Computed values

Formula & Space group & System & lab value & Theory & Result \\
\hline
Ru4Rh2NiAl7 & C2/m & at 9 GPa & - & r²SCAN & lattice parameter along the a axis 12.40 Å; cell parameter along the b axis 4.136 Å; c 8.770 Å; ρ$_{calc}$ 8.136 g/cm3; average nearest-neighbour interatomic distance 2.506 Å; minimum distance from Ru to its nearest neighbors 2.496 Å \\
ZrNbCu$_{2}$Sn$_{4}$ & No. 8 & at 4 GPa & - & r²SCAN & lattice parameter along the a axis 17.19 Å; cell parameter along the b axis 5.729 Å; c 9.114 Å; ρ$_{calc}$ 8.725 g/cm3; average nearest-neighbour interatomic distance 2.739 Å; minimum distance from Zr to its nearest neighbors 2.945 Å \\
A15 V$_{3}$Al & - & - & a = 4.83 Å (X-ray powder diffraction) & r²SCAN & lattice parameter along the a axis 4.783 Å; ρ$_{calc}$ 5.458 g/cm3; average nearest-neighbour interatomic distance 2.462 Å \\
K2HgSiTe4 & I-42m & - & - & HSE & lattice parameter along the a axis 8.666 Å; c 7.272 Å; ρ$_{calc}$ 4.970 g/cm3; average nearest-neighbour interatomic distance 2.845 Å \\